Q: What does SevenNet-0 (machine-learned potential) give for CaSiTeO6 (P-6c2) (+3% uniaxial strain along [0001])?
A: The elastic strain energy is 4.299 meV per atom and the uniaxial stress σ (positive in tension) is 3.674 GPa.

Task: estimate the SOGGA result for TaCuGe (P63/mmc, no. 194).
Answer: density of electronic states g(E) within roughly 0.2 eV on either side of the Fermi level 0.675 states/eV per atom

Task: estimate the rVV10 result for germanium monosulfide (GeS) (R-3m, no. 166) (remark: doubtful: it relaxed to a cell whose proportions differ from the given one's by over 8%).
Answer: volume per atom 22.7 Å³/atom
Measurements on GeS (Pnma) find a volume of 20.54 Å³/atom (diffraction).

Q: What does r2SCAN give for Pt5SnP (P4/mmm, no. 123)?
A: The E_f is -0.42 eV atom⁻¹.